ordered Mg<sub>0.2</sub>Zn<sub>0.8</sub>Se<sub>0.8</sub>Te<sub>0.2</sub> (space group Imm2) was studied in BLYP, where its theoretical energy band gap equals 1.32 eV.

Within r2SCAN+rVV10, ordered Mo<sub>0.75</sub>W<sub>0.25</sub>O<sub>3</sub> (space group Cm) ((001) plane strained biaxially by +3%) is found to have a theoretical energy band gap of 2.43 eV.

3R-CuScO<sub>2</sub> ((0001) plane strained biaxially by +4.5%) was studied in TPSS, where its theoretical energy band gap equals 2.32 eV. Measurements on unstrained CuScO2 (3-layer polytype, R-3m) find an optical gap of 3.88 eV (powder, UV-vis absorption spectra).

Ca<sub>5</sub>P<sub>8</sub> (space group C2/m) ((001) in-plane biaxial strain of +2%, no out-of-plane cell relaxation) was studied in DFT-HSE06, where its theoretical energy band gap equals 1.99 eV.

Within MS1, NiCo (space group R-3m) is found to have a theoretical energy band gap of 0.00 eV.

Within MS-B86bl, Co<sub>3</sub>PdGeSi<sub>3</sub> (space group R3) (pressurized to 20 GPa) is found to have a theoretical energy band gap of 0.00 eV.

K2ZrF4Br2 (space group I4/mmm) was studied in DFT-HSE06, where its theoretical energy band gap equals 5.96 eV.

TlBi<sub>2</sub>S<sub>4</sub>Cl (space group C2/m) (pressurized to 1.5 GPa) was studied in DFT-HSE06, where its theoretical energy band gap equals 1.72 eV.

Al<sub>5</sub>NiRh<sub>4</sub> (space group P4/mmm) was studied in DFT-HSE06, where its theoretical energy band gap equals 0.00 eV.

Ni<sub>3</sub>Pd<sub>3</sub>Fe<sub>2</sub> (space group Pmmm) ((001) in-plane biaxial strain of -3%, no out-of-plane cell relaxation) was studied in DFT-HSE06, where its theoretical energy band gap equals 0.00 eV.

Within GLLB-SC, Ba2BiTaO6 (space group C2/m) (+1.5% uniaxial strain along [001]) is found to have a theoretical energy band gap of 4.22 eV. Experimentally, Ba2BiTaO6 (R-3) has a band gap of 3.2 eV (film, 40 nm, optical absorption).

Within PBEsol+DMFT, AlNi<sub>3</sub>Y<sub>2</sub>Ge<sub>4</sub> (space group P-4m2) is found to have a theoretical energy band gap of 0.00 eV.

Within DFT-PBEsol, Y2Ru3Cu (space group R-3m) (+3.6% biaxial strain in the (0001) plane, other dimensions held) is found to have a theoretical energy band gap of 0.00 eV.

BiNS<sub>2</sub>Cl<sub>6</sub> (space group Immm) was studied in SOGGA11-X, where its theoretical energy band gap equals 3.32 eV.

Within SCAN, Pb5Se2I6 (space group C2/m) (on the lattice of Pb5S2I6) is found to have a theoretical energy band gap of 1.79 eV.

TaNaSe<sub>3</sub> (space group Pnma) (pressurized to 3 GPa) was studied in DFT (LDA), where its theoretical energy band gap equals 0.00 eV.

Within HSE12s, LiMgAg2Au3 (space group C2) is found to have a theoretical energy band gap of 0.00 eV.

Pt<sub>5</sub>MnSb (space group P4/mmm) was studied in PBEsol+DMFT, where its theoretical energy band gap equals 0.00 eV.

Within DFT-PBEsol, In<sub>2</sub>PdMg<sub>5</sub> (space group I4/mmm) is found to have a theoretical energy band gap of 0.00 eV.

Hf2CoPd3Ge3 (space group Amm2) (on the lattice of Ti2CoPd3Ge3) was studied in DFT-HSE06, where its theoretical energy band gap equals 0.00 eV.

Ge5SSe3Te (space group R3m) (at 2 GPa) was studied in DFT-HSE06, where its theoretical energy band gap equals 0.35 eV.

CF4 (space group C2/c) was studied in B3LYP, where its theoretical energy band gap equals 12.04 eV.

Within HSEsol, MoSr<sub>3</sub>S<sub>6</sub> (space group C2/m) is found to have a theoretical energy band gap of 0.50 eV.

Ta<sub>3</sub>N<sub>5</sub> (space group Cmcm) ([100] axis strained uniaxially by +3%) was studied in DFT-PBEsol, where its theoretical energy band gap equals 0.97 eV.